First-principles data

PBEsol gives LiSrAl2InP4 (space group P-42m, no. 111) a calculated bandgap energy of 0.91 eV.
LDA gives the (010) ordered W0.5Mo0.5Si2 surface (space group Cmmm, no. 65) (15.8 Å thick layer) a calculated bandgap energy of 0.00 eV.
PBE gives the (001) WSBr surface (space group F-43m, no. 216) (5.0 Å thick layer) a calculated bandgap energy of 0.25 eV.
PBE+D3(BJ) gives a sheet of BiGaTa2Se8 (space group P2) (2 layers) a calculated bandgap energy of 0.57 eV.
HSE06 predicts that the (010) face of příbramite (CuSbSe2) (space group Pnma, no. 62) (10.1 Å thick layer) has a calculated bandgap energy of 1.16 eV. Experimentally, bulk CuSbSe2 (Pnma) has a band gap of 1.09 eV.
PBE0@PBE predicts that β-GaAlO3 has a calculated bandgap energy of 5.50 eV. Experimentally, GaAlO3 (alloy, R-3c) has a band gap of 6.45 eV (film, XPS energy-loss onset).
WC predicts that the (11-20) ordered Mg0.5Zn0.5O surface (space group P3m1, no. 156) (4.9 Å thick layer) has a calculated bandgap energy of 2.28 eV. As measured, Mg0.5Zn0.5O (alloy) has a band gap of 4.5 eV (film).
r2SCAN gives the (010) In3AsSb2 surface (space group Imm2, no. 44) (6.8 Å thick layer) a calculated bandgap energy of 0.57 eV.